formula  space group  case  functional  result  observed
LaCo2As2 (lanthanum cobalt arsenide)  I4/mmm  -  DFT (LDA)  net magnetic moment μ 0.29 Bohr magnetons per atom  net moment 0.176 μB/atom (with 1.98 Co atoms per formula unit, at 10 K, from the magnetisation in a field, on a polycrystal)
CsGdZnSe3 (cesium gadolinium zinc selenide)  Cmcm  -  DFT-PBE  largest site-resolved magnetic moment 6.89 Bohr magnetons; spontaneous magnetization 0.00 T; E(lowest non-FM order) − E(FM) -4 meV per magnetic atom  -
Cs3TaS4 (cesium tantalum sulfide)  Cmc21  -  hybrid DFT (HSE06)  calculated smallest direct band-gap energy Eg,dir 3.82 eV  -
sodium trifluoroberyllate  Pbcm  -  r2SCAN+rVV10  volume per atom 10.2 Å^3/atom  -
NaBa2NCl2  P63/mmc  -  r2SCAN+rVV10  net magnetic moment μ 0.00 Bohr magnetons per atom  -
CeIr2B2C  I4/mmm  (001) surface  DFT (r2SCAN)  surface formation energy 1.87 J/m²  -
LiMnAs  P4222  -  DFT (r2SCAN)  maximum altermagnetic splitting ΔE_max 0.25 eV; avg. altermagnetic splitting ΔE_avg 0.042 eV; E(lowest non-altermagnetic order) − E(lowest altermagnetic order) 19.8 meV per magnetic atom  -
La2Th5O13 (lanthanum thorium oxide)  R-3m  -  DFT-PBE  volumetric mass density 8.97 g/cm³; decomposition energy (negative if stable) 8 meV per atom; E_coh per atom 7.78 eV atom⁻¹  -
La2Co13Si4 (lanthanum cobalt silicide)  C2/m  -  DFT-PBE  largest site-resolved magnetic moment 1.23 Bohr magnetons; spontaneous magnetization 0.58 T; magnitude of the spin polarisation P at the Fermi energy 56 %; E(lowest non-FM order) − E(FM) 59 meV per magnetic atom  -
Mn3F8 (manganese fluoride)  P-1  -  r2SCAN+U  volume per atom 12.6 Å^3/atom  -
Th3NbIn2Sn3  P63/mcm  -  DFT (r2SCAN)  volume per atom 26.6 Å^3/atom  -
Li2CaN2 (lithium calcium nitride)  I4/mmm  -  DFT (r2SCAN)  volume per atom 9.6 Å^3/atom  -